Crystal; Symmetry; Case; Functional; Remark; Result; observed
KLaF₄; No. 123; element: F, temperature: 800, vacancies: 0; PET-MAD, by classical dynamics; an upper limit; "log₁₀ D_tr of F in the defect-free crystal at 800 K (uMLIP-MD, value or upper bound) -8.38 cm²/s; decimal logarithm of the perfect-crystal fluorine-ion conductivity at 800 K (universal-potential molecular dynamics, estimate or upper limit) -3.19 S/cm"; -
Y2Ru2I; P-6m2; -; r2SCAN; -; ΔE_f -0.64 eV/atom; -
LaAlF₆; No. 148; -; r²SCAN+rVV10; -; mean atomic volume 11.2 Å3/atom; -
Cs₂PtH₄; No. 136; -; r²SCAN+rVV10; -; "calculated density 4.77 g/cc; decomposition energy ΔE_d (compound minus competing phases) -36 meV atom⁻¹; atomisation energy per atom 2.91 eV/atom"; -
MgS; P63/mmc; -; r2SCAN; -; net magnetization 0.00 μB per atom; -
Hf₂Ge₃Sb; No. 63; (010) face; r2SCAN; on (010), nearest to Sb; "E_a(H₂(g) dissociative adsorption, r2SCAN) 0.94 eV; E_TS for H₂ dissociation in r2SCAN 0.94 eV; final-state energy for H₂ dissociation onto adjacent sites (r2SCAN) -0.14 eV"; -
Pt3Ga7; Im-3m; (110) surface; r2SCAN; -; γ_surf 1.12 J m⁻²; -
CaRhF6; R-3; -; r2SCAN; the magnetic order is undecided; net magnetization 0.12 μB per atom; -
cotunnite-type BaH₂; -; -; r2SCAN; -; ΔE_f -0.64 eV/atom; formation enthalpy -178.7 kJ/mol, or -0.6174 eV/atom (single crystal, 298 K)
+2% strained H–Si(O)–S–Si–Cl surface dimer; -; -; VASP (PBE, half hole); -; Si 2p chemical shift for the right-hand atom 1.32 eV; -
1T''-NbTe₂; -; -; r²SCAN+D4; -; mean atomic volume 26.9 Å3/atom; volume 26.20 Å³/atom (diffraction)
HfNI; No. 166; -; r²SCAN+D4; -; ΔE_f -1.64 eV/atom; -